DFT results

1. Mg5CaSe6 (C2/m), at 4 GPa: DFT-PBEsol (remark: without LO-TO splitting) maximum zone-center phonon frequency (no LO-TO splitting) 332 cm⁻¹
2. Al5GaPAs5 (P3m1), +2.4% biaxial strain in the (0001) plane, other dimensions held: DFT-r2SCAN (remark: without LO-TO splitting) maximum zone-center phonon frequency (no LO-TO splitting) 428 cm⁻¹
3. HgKLiTe (F-43m): PET-OMat-S (machine-learned potential) (remark: without LO-TO splitting) maximum zone-center phonon frequency (no LO-TO splitting) 145 cm⁻¹
4. lonsdaleite Ge, +3% shear strain between [0001] and [11-20]: Tersoff (force field) (remark: without LO-TO splitting) maximum zone-center phonon frequency (no LO-TO splitting) 336 cm⁻¹; vs experiment: unstrained Ge (4-layer polytype, P63/mmc): highest zone-centre phonon = 299 cm⁻¹ (powder, Raman)
5. beta-WO3 (Pbcn), -1% uniaxial strain along [100]: DFT-r2SCAN (remark: without LO-TO splitting) maximum zone-center phonon frequency (no LO-TO splitting) 1077 cm⁻¹
6. PbMg2SiP4 (I-4), on the lattice of Mg2PbSiAs4: DFT-r2SCAN (remark: without LO-TO splitting) maximum zone-center phonon frequency (no LO-TO splitting) 401 cm⁻¹
7. Cu3NaO2 (P2): MACE-MPA-0 (machine-learned potential) (remark: without LO-TO splitting) maximum zone-center phonon frequency (no LO-TO splitting) 642 cm⁻¹
8. CuNa4KO2Se (P4/mmm): MACE-MPA-0+D3(BJ) (machine-learned potential) (remark: without LO-TO splitting) maximum zone-center phonon frequency (no LO-TO splitting) 647 cm⁻¹